Calculated properties

Calculations on orthorhombic CsNaPtAs$_2$(100) (space group Cmcm) (t$_{film}$ = 13.6 Å) with PBEsol yield a calculated lowest direct bandgap of 0.178 eV. Calculations on orthorhombic Pb$_3$SeTe$_2$ (space group Pmmn) with HSE06 yield a calculated lowest direct bandgap of 1.013 eV. With HSE06, we obtain for hexagonal Mg$_3$N$_2$(10-10) (space group P6$_3$/mmc) (t$_{film}$ = 12.0 Å) a calculated lowest direct bandgap of 1.260 eV. In experiments on bulk Mg3N2 (Ia-3), the band gap is 2.8 eV. With HISS, we obtain for hexagonal BaPdO$_3$(11-20) (space group P6$_3$mc) (t$_{film}$ = 8.5 Å) a calculated lowest direct bandgap of 3.695 eV. Calculations on trigonal CaSn$_2$Te$_3$(11-20) (space group P-3m1) (t$_{film}$ = 6.7 Å) with HISS yield a calculated lowest direct bandgap of 0.716 eV. Calculations on a sheet of orthorhombic YFBr$_2$ (space group Immm) (4 monolayers) with HSEsol yield a calculated lowest direct bandgap of 4.988 eV. With HISS, we obtain for monoclinic ScIrO$_4$ (space group P2$_1$/c) (remark: doubtful) a calculated lowest direct bandgap of 0.350 eV. With HSE06, we obtain for the (11-20) surface of YSeF (space group P63/mmc) (7.9 Å film) a calculated lowest direct bandgap of 3.061 eV. With r2SCAN+D4, we obtain for monoclinic Bi$_5$SbSe$_3$Te$_6$ (space group Cm) a calculated lowest direct bandgap of 0.513 eV. With HISS, we obtain for orthorhombic CaPtP(110) (space group Pmc2$_1$) (t$_{film}$ = 7.7 Å) a calculated lowest direct bandgap of 0.432 eV. Calculations on trigonal InGeTe$_3$ (space group P-31m) with PBEsol+D3(BJ) yield a calculated lowest direct bandgap of 0.614 eV. Calculations on a (001) film of SrS (about 15 Å thick, with cadmium in place of the outermost strontium) with PBEsol yield a calculated lowest direct bandgap of 0.975 eV. Calculations on tetragonal Fr$_4$OCl$_2$(100) (space group I4/mmm) (t$_{film}$ = 8.7 Å) with HISS yield a calculated lowest direct bandgap of 1.505 eV. With HSE06, we obtain for the (0001) surface of CdO (space group P63/mmc) (4.7 Å film) a calculated lowest direct bandgap of 1.840 eV. In experiments on bulk CdO (rocksalt, Fm-3m), the smallest direct gap is 2.3 eV (optical band gap). Calculations on tetragonal Cs$_2$TiClBr$_5$(100) (space group I4mm) (t$_{film}$ = 7.5 Å) with HISS+SOC yield a calculated lowest direct bandgap of 3.447 eV. With HISS, we obtain for monoclinic Tl$_2$Pb$_2$Se$_3$(110) (space group C2/m) (t$_{film}$ = 12.4 Å) a calculated lowest direct bandgap of 1.937 eV.